Simulation summary

WAlS4 (Cmmm) / DFT-PBEsol / formation enthalpy -0.6 eV per atom
AuAgLi<sub>2</sub>P<sub>4</sub> (P1) / DFT-PBEsol / average volume per atom 17 A^3/atom
AgTiGe<sub>2</sub> (P4/nmm), on the lattice of HfAgGe2 / DFT-r2SCAN / avg. NN distance r<sub>NN</sub> 2.758 Å / avg. NN distance at the Ti site (12 neighbors) 2.989 Å
Zr<sub>2</sub>BC (Cmcm) / MS1 / formation enthalpy -0.8 eV per atom
ZnCd<sub>2</sub>MgTe<sub>4</sub> (R3m), R3m order with 20% unlike pairs / DFT-r2SCAN / relative energy taking the R3m atomic ordering with 40% unlike-species pairs as zero 1.880 meV atom⁻¹
Ni<sub>2</sub>TeSe<sub>3</sub> (Pm) / rev-vdW-DF2 (remark: doubtful: the cells may differ in a second way, such as a distortion that only some of them made, so their differences needn't come from the stated change) / E − E(R-3m ordering) -43.03 meV atom⁻¹
hafnium trisulphide (Cmcm), +2% biaxial strain in the (010) plane, other dimensions held / r2SCAN+D3(BJ) / theoretical lowest direct band-gap energy E<sub>dir</sub> 1.353 eV [lab value: HfS3 (monoclinic ZrSe3-type, P21/m): smallest direct gap = 2.3 eV (nanostructure, UV-vis-NIR absorption)]
Ag<sub>6</sub>Ti<sub>2</sub>HfMg<sub>3</sub> (Cmmm), +2% uniaxial strain along [100] / HISS / DOS near E<sub>F</sub> (about ±0.4 eV) 0.389 states/eV per atom / degree of spin polarisation around E<sub>F</sub> 1.79 % / highest spin magnetic moment among all atomic sites 1.323 Bohr magnetons
zirconium(IV) sulfide (P6<sub>3</sub>mc), -0.5% biaxial strain in the (0001) plane / r2SCAN+D3(BJ) / average volume per atom 23 A^3/atom
VGe2 (I4/mmm) / PBEsol+DMFT / largest screened d-shell local moment in the paramagnetic phase 0.201 Bohr magnetons / maximum instantaneous local moment of a d shell 1.901 Bohr magnetons / quasiparticle mass renormalization 1.248
In<sub>5</sub>P<sub>2</sub>AsSb<sub>2</sub> (I-4m2) / DFT-PBEsol / G<sub>Hill</sub> 24.80 GPa / polycrystalline Young's modulus (Hill) 64.39 GPa / single-crystal elastic constant C11 91.52 GPa / single-crystal elastic constant C12 26.85 GPa / single-crystal elastic constant C13 41.94 GPa / single-crystal elastic constant C33 73.43 GPa
B<sub>4</sub>NPAs<sub>2</sub> (P-4m2) / WC / formation enthalpy -0.1 eV per atom